First-principles data

DFT-r2SCAN run on Cs₂(NO₃)I [Pnma], (100) face finished: surface energy = 0.12 J/m2
HSE06+D3 run on WSe₂ [P6₃/mmc] finished: calculated band gap = 1.21 eV [observed: band gap = 1.2 eV (n-type)]
r²SCAN+U run on BaNiO3 [Pnma], no spin finished: formation energy = -1.88 eV/atom
DFT-r2SCAN run on RhGa₃ [Cmcm], (113) face finished: surface energy = 1.12 J/m2
r²SCAN+rVV10 run on BiNb3SbTe5 [Fmm2] finished: calculated band gap = 0.84 eV
r²SCAN+rVV10 run on CaSn₂S₄ [Cmmm] finished: bulk modulus = 59 GPa
r²SCANh run on Na₃AgAu₂Se₃ [P2₁/m] finished: formation energy = -0.73 eV/atom
r²SCAN+rVV10 run on TiSb₂ [I4/mcm] finished: bulk modulus = 98 GPa [observed: bulk modulus = 91 GPa (CuAl2-type, resonant ultrasound spectroscopy)]
DFT-HSE06 run on PbBi₆O₁₂ [P1] finished: calculated band gap = 1.77 eV
AMSET without the carriers' screening of phonons (r²SCAN's bands fitted to HSE06's, with spin-orbit coupling) run on ordered Bi₂Te₁.₅S₁.₅ [R3m] finished: mobility of electrons at 600 K by AMSET = 22 cm²/(V s), Seebeck coefficient with 10¹⁹ electrons per cm³ at 600 K by AMSET = -39 μV/K, mobility of electrons at 600 K by AMSET along the second-best axis = 31 cm²/(V s), rate at which polar phonons scatter electrons in the pure crystal at 600 K = 156.5 per ps, share of polar phonons in the pure crystal's scattering of electrons at 600 K = 84 %, conductivity with 10¹⁹ electrons per cm³ at 600 K by AMSET = 76 S/cm
DFT-r2SCAN run on Sc₃ZrTc₈ [P3m1], (01-13) face finished: surface energy = 2.46 J/m2
DFT-r2SCAN run on ScTi₄ZnB₄N [Pmmm] finished: bulk modulus = 196 GPa
DFT-r2SCAN run on Ni2HgAl3 [R-3m] finished: shear modulus = 64 GPa, Young's modulus = 162 GPa
DFT-r2SCAN run on VRuP [F-43m] finished: formation energy = -0.63 eV/atom
r²SCAN+U run on Mn2InO5 [Pbam] finished: volume = 10.7 Å³/atom
r²SCAN+rVV10 run on Zn₂GeP₂Te [I-4m2] finished: bulk modulus = 73 GPa